Calculated properties

Q: What does r2SCAN+rVV10 give for AlAgI$_4$ (space group P$\bar{4}$2c)?
A: The volume is 39.1 Å³ per atom.

Task: estimate the r2SCAN+rVV10 result for InTa$_8$Te (space group I4mm).
Answer: magnetic moment 0.00 μB per atom

Task: estimate the r2SCAN+U result for Ta$_2$CuO$_6$ (space group Immm).
Answer: bulk modulus 204 GPa

Q: What does DFT-r2SCAN give for FeMnVSi (space group F$\bar{4}$3m)?
A: The magnetic moment is 0.00 μB per atom.

Task: estimate the DFT-r2SCAN result for Zn$_5$SCl$_4$ (space group I4$_1$/a).
Answer: magnetic moment 0.00 μB per atom

Q: What does r2SCAN+rVV10 give for ZnCdS$_2$ (space group R32)?
A: The formation energy is -0.71 eV per atom.

Task: estimate the DFT-r2SCAN result for KTi4GeO2Te2 (space group P4/mmm).
Answer: volume 19.7 Å³ per atom

Q: What does DFT-r2SCAN give for 1T-CrSe$_2$?
A: The shear modulus is 19 GPa and the Young's modulus is 50 GPa.

Task: estimate the DFT-r2SCAN result for Ni$_{10}$La$_6$Br (space group Cmmm).
Answer: volume 20.8 Å³ per atom

Q: What does DFT-r2SCAN give for Nb$_2$Ti$_2$HfC$_4$As (space group R$\bar{3}$m)?
A: The magnetic moment is 0.00 μB per atom.

Q: What does DFT-r2SCAN give for Ba$_5$Ge$_3$(102) (space group P4/ncc)?
A: The surface energy is 0.50 J/m².

Q: What does the study of adsorption in HSE06 (starting from r2SCAN+rVV10's structures) give for BiAuBa$_2$(111) (space group Fm$\bar{3}$m)?
A: The adsorption energy of O by HSE06 is 0.56 eV, the adsorption energy of S by HSE06 is -1.66 eV and the adsorption energy of O less that of S by HSE06 is 2.22 eV.

Measurements on Cu2GeS3 (Cc) find a band gap of 1.65 eV (powder, 295 K, quantum-efficiency edge).
Task: estimate the DFT-HSE06 result for monoclinic Cu$_2$GeS$_3$ (space group Cc).
Answer: calculated band gap 1.35 eV

Task: estimate the DFT-r2SCAN result for Ta4WNi15 (space group I4/m).
Answer: magnetic moment 0.00 μB per atom

Task: estimate the DFT-r2SCAN result for Ta$_{15}$RuBa$_8$O$_{48}$ (space group P312).
Answer: formation energy -3.16 eV per atom

Task: estimate the r2SCAN+rVV10 result for WNb$_5$Te$_4$(010) (space group Cmmm).
Answer: work function 3.91 eV